With PBEsol, we obtain for InGaO<sub>3</sub> II (-1.6% uniaxial strain along [0001]) an a of 3.346 Å, a c lattice constant of 11.87 Å, a density of 6.709 g cm⁻³, a nearest-neighbor distance averaged over all atoms of 1.986 Å, a shortest Ga–X distance (X in the first shell) of 1.932 Å and a largest Ga–ligand distance in the first coordination shell of 1.940 Å. In experiments on unstrained InGaO3 (P63/mmc), a = 3.31, c = 12.039 Å (database record of J. Inorg. Nucl. Chem. 30).

Calculations on Be [P6<sub>3</sub>/mmc, no. 194] with PBE yield a N(E) within ~0.2 eV of E<sub>F</sub> of 0.067 states/eV per atom.

Calculations on Al [Fm-3m] with PBEsol yield a bulk modulus B<sub>0</sub> of 83 GPa. Measurements on it find a bulk modulus of 75.5 GPa (293 K, 99.99% purity).

With WC, we obtain for 2H-Si (+0.75% shear strain between [1-100] and [11-20]) a strain energy of 0.232 meV per atom and a σ<sub>shear</sub> of 0.484 GPa.

With PBEsol, we obtain for In<sub>2</sub>BP<sub>2</sub>As [I-4m2, no. 119] a single-crystal elastic constant C33 of 139.3 GPa, a single-crystal elastic constant C44 of 38.01 GPa, a polycrystalline Poisson's ratio ν (Hill average) of 0.322, a Vickers hardness H<sub>V</sub> from an empirical formula of 4.881 GPa, a polycrystalline P-wave velocity of 4.951 km s⁻¹ and a transverse acoustic velocity v<sub>T</sub> in polycrystalline form of 2.539 km s⁻¹.

Calculations on HgGa2 [Fm-3m] with PBEsol yield a density of 8.646 g cm⁻³, a nearest-neighbor distance averaged over all atoms of 2.768 Å, an a of 6.393 Å and an average nearest-neighbor distance at the 8-coordinate Hg site of 2.768 Å.

With PBEsol0, we obtain for RbN<sub>3</sub> [P4/mmm, no. 123] (+3% biaxial strain in the (100) plane, other dimensions held) a calculated bandgap energy of 5.57 eV.

With EAM (force field), we obtain for ω-Ti (+1% uniaxial strain along [1-100]) a strain energy of 0.659 meV per atom and an applied uniaxial stress (σ > 0 for tension) of 1.152 GPa.